Compound; Symmetry; Case; Method; Remark; Average volume per atom [Å³ per atom]; experiment
NbMoSSe3; P3m1; -; rVV10; -; 21.4; -
orthorhombic ReNi2; Cmcm, no. 63; -; HSE; -; 11.7; -
tetragonal Hg2GeTe4; I-42m, no. 121; -; HSE; -; 35.2; -
monoclinic CsHS; P2_1/m, no. 11; -; LDA; -; 27.6; -
monoclinic Sr4CaCdO6; C2/m, no. 12; -; LDA; -; 15.0; -
tetragonal LaAuInGe2; I-4m2, no. 119; -; r²SCAN; -; 22.4; -
rhombohedral Sn4GeSeTe4; R3m, no. 160; -; SevenNet-0 (machine-learned potential); -; 31.3; -
trigonal Zr2TaSe4Te2; P3m1, no. 156; -; rVV10; -; 26.6; -
Au3Cu; Pm-3m; -1.5% uniaxial strain along [111]; r²SCAN; -; 16.1; unstrained Au3Cu (Pm-3m): volume = 17.07 Å³/atom (diffraction)
hexagonal SnGe; P6_3mc, no. 186; uniaxial strain ε = +1% along [0001]; r²SCAN; -; 28.9; -
orthorhombic Zr2PdSi2; Immm, no. 71; -; r²SCAN; -; 17.0; -
rhombohedral MgCd2Zn3O6; R3, no. 146; -; HISS; -; 13.0; -
tetragonal ScPt2Ag; P4/mmm, no. 123; -; HSE; -; 16.3; -
rhombohedral CdHfO3; R-3, no. 148; -; r²SCAN; -; 13.1; -
pyrite-type SiN2; -; under biaxial strain of +2.4% in the (001) plane; MACE-MPA-0 (machine-learned potential); -; 7.7; -
monoclinic Ti2GeSi3; Cm, no. 8; -; GGA-PBEsol; -; 14.3; -
trigonal AlSCl; P3m1, no. 156; -; LDA; -; 21.9; -
tetragonal MgLa2Y; P4mm, no. 99; -; GGA-PBEsol; -; 30.7; -
tetragonal FePt2Pd; P4/mmm, no. 123; -; r²SCAN; not the ground state; 14.5; -
orthorhombic ZnTa2O6; Imm2, no. 44; -; MACE-MPA-0 (machine-learned potential); -; 12.5; ZnTa2O6 (Pbcn): volume = 11.32 Å³/atom (diffraction)
orthorhombic NbRuIrMo; Pmmm, no. 47; -; MACE-MPA-0 (machine-learned potential); -; 15.7; -
trigonal PdAuIn2; P-3m1, no. 164; under biaxial strain of +1.5% in the (0001) plane; r2SCAN-L; -; 22.3; -
Zn6Te5S; Cm; -; PET-OMat-S+D3(BJ) (machine-learned potential); -; 26.0; -
rhombohedral MgCdZn5Te7; R3m, no. 160; -; r²SCAN; -; 30.2; -
perovskite LaLuO3; -; uniaxial strain ε = +2% along [100]; GGA-PBEsol; -; 14.5; -
tetragonal BaNi2P2; I4/mmm, no. 139; 3 GPa; AM05; -; 17.1; -
Ba2AlGeP; P21/m; -; PET-OMAD-S (machine-learned potential); -; 29.6; -
tetragonal ScZrN2; P4/mmm, no. 123; uniaxial strain ε = -1.5% along [110]; optB88-vdW; -; 11.6; -
trigonal W2Zr2S7Se; P3m1, no. 156; -; r2SCAN+D3(BJ); -; 20.4; -
trigonal GaAl2BP4; P3m1, no. 156; under biaxial strain of +1% in the (0001) plane; GFN1-xTB (tight binding); -; 19.7; -
Sr2PtAuN; P4/mmm; -; GGA-PBEsol; -; 21.6; -
orthorhombic Ti4N3O; Cmmm, no. 65; -; AM05; -; 9.4; -